First-principles data

Crystal; Symmetry; Case; Method; Remark; Result; observed
AlPtLaSi2; I4mm; -; PBEsol; -; lowest zone-centre optic mode frequency (negative when imaginary) 78.21 cm^-1; -
rhodium trifluoride (RhF3); Fd-3m; point defect O_F, 4.17% O substitution; PBEsol+DMFT; -; "maximum long-time d-shell magnetic moment in the paramagnetic phase 0.258 μ_B; largest instantaneous d-electron local moment 1.102 μ_B"; -
Al3Co4Ta; I4/mmm; -; HSE12; -; "electronic DOS in a window of about ±0.4 eV centered on the Fermi energy 0.285 states/eV per atom; degree of spin polarisation around E_F -34.67 %; highest spin magnetic moment among all atomic sites 1.132 μ_B"; -
ordered BaSe0.5Te0.5; R-3m; point defect Bi_Te, 1 in every 7 substituted; r2SCAN; -; total magnetization of the cell 1 μ_B; -
Cu2NiRu(11-20); R3m; 6.4 Å slab; HSE03; doubtful: the cells may be in different spin or electronic states, so their differences needn't come from the stated change; electronic DOS in a window of about ±0.2 eV centered on the Fermi energy 0.343 states/eV per atom; -
Ga4Rh5Fe; P4/mmm; -; PBEsol; -; V/N 13.3 Å3/atom; -
In4Cu4La3; I-43m; -; r2SCAN; -; electronic DOS in a window of about ±0.4 eV centered on the Fermi energy 0.439 states/eV per atom; -
ordered InAs0.5Sb0.5(110); Pmc21; 7.7 Å slab; HSE06; doubtful: it includes the strain energy of another functional's geometry; surface energy γ 0.37 J/m²; -
ZnCaAsCl; R-3m; -; rVV10; -; theoretical band gap 0.66 eV; -
MnSe2O5; C2/c; neutral Se interstitial, 32-atom cell, from the pure elements; PBEsol; -; E_f 2.58 eV; -
ordered Ga0.5Al1.5NAs; Pm; point defect V_Ga⁰, 32-site supercell; LDA; -; electronic DOS in a window of about ±0.4 eV centered on the Fermi energy 0.222 states/eV per atom; -
L12 Ru3Nb(311); Pm-3m; 3.5 Å slab; r2SCAN; -; surface energy γ 3.04 J/m²; -
MnFeAl2; -; (110) film, about 8 Å thick, with Cr for the outermost Fe; PBEsol; -; "mean nearest-neighbour distance 2.340 Å; thickness t measured between outermost atomic centres 6.553 Å; separation between a replacement atom and the closest atom in the rest of the thin film 2.053 Å"; -
Ti6HfSiC4; P-6m2; point defect V_Ti⁰ (site 2 of 3), 48-atom supercell, referenced to the pure elements; HSE06; doubtful: it includes the strain energy of another functional's geometry; E_f 5.14 eV; -
ordered Ta3WSe0.5S0.5Te7; Pm; -; rev-vdW-DF2; -; V/N 25.8 Å3/atom; -
Pt3Al; P4/mbm; Ta substituting for Pt (site 3 of 3), 1 in 24; r2SCAN; -; electronic DOS in a window of about ±0.4 eV centered on the Fermi energy 0.401 states/eV per atom; -
D019 Co3Ti(10-10); -; 8.7 Å slab; BEEF-vdW; doubtful; "electronic DOS in a window of about ±0.2 eV centered on the Fermi energy 1.310 states/eV per atom; degree of spin polarisation around E_F -61.27 %; highest spin magnetic moment among all atomic sites 1.518 μ_B"; -
delafossite AgAlO2; R-3m; P substituting for O, 1 in 26; PBEsol; -; "total magnetization of the cell 1 μ_B; highest spin magnetic moment among all atomic sites 0.315 μ_B"; -
TaCoBaO5; C2/c; -; vdW-DF-C09; -; theoretical band gap 0.00 eV; -
CrI3; R-3; -; LDA; -; "highest spin magnetic moment among all atomic sites 2.846 μ_B; spin-orbit-induced magnetic anisotropy energy (positive for an easy axis) 0.126 meV/atom; MAE density (easy axis if positive) 0.587 MJ/m³; orbital magnetic moment of the most magnetic element 0.094 μ_B"; "ordered moment 3 μB (for Cr, 4 K, neutron powder diffraction); CrI3 (P3112): magnetic anisotropy constant 0.31 MJ/m³ (1.5 K, K1)"
Zr2ZnAl; -; (100) film, about 11 Å thick ({110} on the underlying tetragonal axes), with In for the outermost Al; r2SCAN; -; work function Φ 3.94 eV; -
LaTlSeTe; R3m; -; r2SCAN; -; hole effective mass (harmonic mean over directions) 0.327 m_e; -
ZnPt3Ba2Si4; C222; point defect Sr_Ba, 1 in every 6 substituted; BEEF-vdW; -; electronic DOS in a window of about ±0.4 eV centered on the Fermi energy 0.456 states/eV per atom; -
SnZr2Mg(100); I4/mmm; 4.3 Å slab; r2SCAN+D3(BJ)-ATM+SOC; -; electronic DOS in a window of about ±0.2 eV centered on the Fermi energy 1.570 states/eV per atom; -